Simulation summary

* hexagonal diamond Si (P63/mmc), -1% biaxial strain in the (11-20) plane: hybrid DFT (HSE06) calculated Eg 0.71 eV; vs measured: unstrained Si (4-layer polytype, P63/mmc): band gap 1.2 eV (optical transmission)
* Ti6HfAl (P-6m2, no. 187), (0001) in-plane biaxial strain of -0.5%: r²SCAN+SOC calculated Eg 0.00 eV
* Al2Ni3As (R-3m, no. 166), constrained to the Mg2Ni3As lattice: hybrid DFT (HSE06) calculated Eg 0.00 eV
* Ta4Nb2C3 (P3m1, no. 156): hybrid DFT (HSE06) calculated Eg 0.00 eV
* TiTa2Mo (Fm-3m, no. 225), constrained to the TiV2Mo lattice: hybrid DFT (HSE06) calculated Eg 0.00 eV
* In2GaAlP4 (R3m, no. 160): AM05 calculated Eg 0.96 eV; vs measured: Al0.25Ga0.25In0.5P (alloy, F-43m): band gap 2.25 eV (disordered alloy, at direct-indirect crossover composition)
* cubic trihafnium tetranitride (I-43d, no. 220): DFT (LDA) calculated Eg 0.97 eV; vs measured: band gap 1.8 eV (cubic Th3P4 type, nearly direct; spectroscopy combined with theory, soft X-ray spectroscopy)
* Cu2NiAl3 (P4/mmm, no. 123): DFT-PBEsol calculated Eg 0.00 eV
* CaNiZn (Imma, no. 74), constrained to the CaNiAu lattice: HSEsol calculated Eg 0.00 eV
* Rb2KBr3 (P-3m1, no. 164): DD-RSH-CAM calculated Eg 7.50 eV
* AgAuAlAsS4 (P1, no. 1): hybrid DFT (HSE06) (remark: doubtful: it relaxed to a cell whose proportions differ from the given one's by over 8%) calculated Eg 2.75 eV
* ordered Zr0.5Ti0.5O2 (I4_1md, no. 109): DFT (r2SCAN) calculated Eg 2.75 eV; vs measured: Zr0.5Ti0.5O2 (alloy, Pbcn): band gap 3.65 eV (diffuse reflectance at room temperature)
* NbCuSe2 (P6_3mc, no. 186): DFT (LDA) calculated Eg 0.00 eV
* Ba2SrNa (P4mm, no. 99), constrained to the Ba2SrCa lattice: DFT (r2SCAN) calculated Eg 0.00 eV
* ScZn3InO6 (R3m), on the lattice of ScZn3GaO6: hybrid DFT (HSE06) calculated Eg 2.15 eV
* lanthanum lutetium oxide (LaLuO3) (P6_3/mmc, no. 194): DFT-PBEsol calculated Eg 3.13 eV; vs measured: LaLuO3 (Pnma): optical gap 5.6 eV (at an unstated temperature, on a single crystal)
* Sb4Se4BrCl3 (P3m1), -1.2% uniaxial strain along [1-100]: HSE06+D3(BJ) calculated Eg 1.45 eV
* In2Al2NAs3 (P3m1, no. 156): DFT (LDA) calculated Eg 0.00 eV
* Ca2HfNbSb4 (P2/m, no. 10): DFT (r2SCAN) calculated Eg 0.00 eV
* CdHg3Se2STe (Cm): HSE12 calculated Eg 0.49 eV
* LaPbSbO6 (P312): DFT (r2SCAN) calculated Eg 2.73 eV
* Al4PAsSb2 (I-4, no. 82): hybrid DFT (HSE06) calculated Eg 1.78 eV
* Zn2GeSeS3 (Cm, no. 8): evGW@r²SCAN calculated Eg 4.08 eV
* CoMgSb (F-43m, no. 216): MS2 calculated Eg 0.00 eV